DFT results

SCAN run on In4Al2B2Sb3As5 (space group C2, #5) (remark: doubtful: the gap is so narrow that the bands may be crossed or inverted) finished: theoretical band gap = 0.1 eV
HSE06@PBE run on Pb2SO5 (space group C2/m, #12) finished: theoretical smallest direct gap = 4.504 eV
optB88-vdW run on Ta2NbCN2 (space group Cm, #8), Cm order with 67% unlike pairs (remark: doubtful: it includes the strain energy of another functional's geometry) finished: energy of formation = -1.0 eV/atom
LDA run on α-nickel(II) sulfide, +2.4% biaxial strain in the (0001) plane finished: density of states within about 0.2 eV of the Fermi level = 0.670 states/eV per atom, mean Fermi velocity = 3.615 10⁵ m/s, energy relative to the unstrained cell = 12.11 meV/atom, mean in-plane stress, positive in tension = 6.316 GPa
r2SCAN run on In4P3As (space group Amm2, #38) finished: lowest optical phonon at the zone centre (negative if imaginary) = 48.40 cm⁻¹
PBE run on MnTiCl6, sheet, -2.4% biaxial strain in its plane finished: ionization energy = 6.2 eV
SevenNet-l3i5+D3(BJ) (machine-learned potential) run on Pb2HfZrO6 (space group R3m) finished: shear modulus (Hill average) = 56.61 GPa, Young's modulus (Hill average) = 148.2 GPa, elastic constant C11 = 228.5 GPa, elastic constant C12 = 95.17 GPa, elastic constant C13 = 83.98 GPa, elastic constant C33 = 186.8 GPa
LDA run on rocksalt scandium nitride finished: density of states within about 0.2 eV of the Fermi level = 0.028 states/eV per atom
LDA run on NiBr2 (space group R-3m) finished: lowest optical phonon at the zone centre (negative if imaginary) = 113.7 cm⁻¹
PET-OMat-S (machine-learned potential) run on Fe4Co5Pt (space group Cmmm, #65), +1% uniaxial strain along [001], other dimensions held finished: energy relative to the unstrained cell = 1.171 meV/atom, uniaxial stress, positive in tension = 3.074 GPa
rev-vdW-DF2 run on GaVSn2 (space group R3m, #160), on the lattice of GaVGe2 finished: density of states within about 0.2 eV of the Fermi level = 0.726 states/eV per atom, mean Fermi velocity = 4.296 10⁵ m/s
HSE06@PBE run on NaRb3H4 (space group Pmmm, #47), -0.5% uniaxial strain along [010] finished: theoretical smallest direct gap = 3.340 eV
PET-MAD-S 1.6 (machine-learned potential) run on Rh2InGe3 (space group Fmm2, #42) (remark: without LO-TO splitting) finished: top optical phonon = 263 cm-1
r2SCAN run on Ba2AsTaO6 (space group P4/mmm) finished: volume = 14 Å³/atom
PBE run on β-PtO2 (space group Pnnm), +1.2% biaxial strain in the (001) plane finished: lattice constant a = 4.601 Å, lattice constant b = 4.650 Å, lattice constant c = 3.155 Å, density = 11.17 g/cm³, mean distance to the nearest neighbour = 2.039 Å, shortest distance from Pt to its first shell of neighbours = 2.039 Å; vs experimental value: PtO2 (Pnnm): a = 4.484, b = 4.539, c = 3.136 Å (experimental value quoted from Range et al. 1987, on the paper's own axes); unstrained PtO2 (P-3m1): density 10.2 g/cm³
PBE run on RuIr (space group Pm-3m, #221) finished: density of states within about 0.2 eV of the Fermi level = 1.774 states/eV per atom, mean Fermi velocity = 3.480 10⁵ m/s, spin polarisation near the Fermi level = 4.95 %, largest spin moment on one atom = 0.578 μB
PET-OMAD-S (machine-learned potential) run on CaAgZn (space group C2/m, #12), -1.5% biaxial strain in the (001) plane finished: energy relative to the unstrained cell = 2.562 meV/atom, mean in-plane stress, positive in tension = -1.300 GPa
PBEsol run on IrCoNiAl3 (space group P3m1, #156) finished: lattice constant a = 4.107 Å, lattice constant c = 5.039 Å, density = 8.818 g/cm³, mean distance to the nearest neighbour = 2.487 Å
PBEsol run on CsSn2AsBr2 (space group P-6m2, #187) finished: lowest optical phonon at the zone centre (negative if imaginary) = 39.57 cm⁻¹
PET-OMat-S (machine-learned potential) run on PbSb2O6-type SrSb2O6 (space group P-31m), -2.4% biaxial strain in the (0001) plane finished: energy relative to the unstrained cell = 15.03 meV/atom, mean in-plane stress, positive in tension = -6.838 GPa
LDA run on γ-H2CdO2, -2% uniaxial strain along [100] finished: theoretical smallest direct gap = 1.618 eV
PET-OMAD-S (machine-learned potential) run on Na2BaMgPNO8 (space group P3, #143), +2.4% uniaxial strain along [11-20] finished: volume = 12 Å³/atom
PBEsol run on Ca3AsPO8 (space group R3m, #160), +3% uniaxial strain along [11-20], other dimensions held finished: energy relative to the unstrained cell = 3.764 meV/atom, uniaxial stress, positive in tension = 3.787 GPa
PBE run on rutile SnO2 (space group P42/mnm) finished: bulk modulus = 176 GPa; vs experimental value: bulk modulus 218 GPa (cassiterite, isothermal)
PET-OMat-S (machine-learned potential) run on Bi2Te (space group Cmce), at 6 GPa finished: volume = 30 Å³/atom
revTPSS run on Ga2AsN (space group Cm, #8) finished: theoretical smallest direct gap = 0.476 eV
GLLB-SC run on beryllium sulfide (BeS) (space group P4_2/mnm, #136) finished: mean electron mass = 0.49 m_e
PBE run on LuPd3 (space group Pm-3m) finished: density = 11.98 g/cm³, mean distance to the nearest neighbour = 2.893 Å, lattice constant a = 4.091 Å, mean distance from the Lu site to its 12 nearest neighbours = 2.893 Å; vs experimental value: a = 4.029 Å (diffraction)
SevenNet-0 (machine-learned potential) run on Zr10Al3As3 (space group P-62m, #189) finished: lowest optical phonon at the zone centre (negative if imaginary) = 53.12 cm⁻¹
PBEsol run on HfTi2TaN4 (space group P3m1, #156), +5.4% shear strain between [0001] and [1-100] finished: density of states within about 0.4 eV of the Fermi level = 0.368 states/eV per atom
PBE run on LuCdAlC2 (space group P-4m2, #115) finished: hole mass (harmonic mean over directions) = 0.635 m_e
PBE run on 2H-niobium disulfide, at 4 GPa finished: theoretical band gap = 0.0 eV; vs experimental value: NbS2 (2H, P63/mmc) at ambient pressure: band gap 0 eV (a metal, no gap)